According to r2SCAN, LaYPtZn [Amm2] has an electron-phonon coupling parameter of 0.663 and a mean free path le of conduction electrons at 300 K of 2.787 nm.

At the r2SCAN level, zinc selenide (ZnSe) [Pmmn] (remark: without LO-TO splitting) shows a highest phonon wavenumber at q = 0 (without LO–TO splitting) of 240 1/cm. Measurements on ZnSe (zincblende, F-43m) find a highest zone-centre phonon of 207 cm⁻¹ (Raman scattering).

According to HISS+SOC, La2PtNiB2N2 [P-4m2] has a volume per atom of 14 A^3/atom.

According to WC, Ba5SeS3Te [Cm] (remark: doubtful) has an orientationally averaged effective hole mass (harmonic average) of 0.531 m₀.

At the HSE06 level, RhAg [Pm-3m] shows a DOS within ~0.2 eV of EF of 0.602 states/eV per atom, a spin polarization around the Fermi energy of -74.71 % and a largest local spin magnetic moment μ_spin of 1.236 μB.

According to PBEsol, MgCdSe2 [Pmc2_1] (remark: without LO-TO splitting) has a highest phonon wavenumber at q = 0 (without LO–TO splitting) of 282 1/cm.

At the vdW-DF-cx level, VZr3Ti2N6 [P-3m1] (on the lattice of HfZr3Ti2N6) shows a DOS within ~0.4 eV of EF of 0.518 states/eV per atom.

According to QSGW, AgAlO2 [P63/mmc] has a calculated min. direct gap of 5.140 eV.

According to RPA@PBEsol, L12 Ni3Co [Pm-3m] (remark: doubtful: it includes the strain energy of another functional's geometry) has an E_form of 0.0 eV per atom.

According to optPBE-vdW, Ba4PoTe3 [Pm-3m] has an electron band mass of 0.39 m₀.

At the PBEsol level, Sc2HfIn [P4/mmm] shows a DOS within ~0.4 eV of EF of 0.981 states/eV per atom and a maximum phonon frequency at Γ (simulation cell) of 238.2 1/cm.

According to LDA, L10 NiFe [P4/mmm] (+1% (110) biaxial strain) (remark: without LO-TO splitting) has a highest phonon wavenumber at q = 0 (without LO–TO splitting) of 304 1/cm.

According to PBEsol, Li2HgSnSeTe3 [Cm] (uniaxially strained by +1.6% along [010]) has a minimum optical phonon frequency ω_min at the Γ point (imaginary modes negative) of 31.00 1/cm.

At the r2SCAN+SOC level, Mo3Te2SSe3 [Cm] (remark: doubtful: it includes the strain energy of another functional's geometry) shows a mixing enthalpy with respect to Cm MoSSe and Cm MoTeSe of 0.111 meV per atom.

At the HSE06 level, Sn3PtS7Te [R3m] shows an E_form of -0.4 eV per atom.

According to r2SCAN+D4, CaHOF [R3m] (+1.6% (0001) biaxial strain) has a static dielectric constant of 5.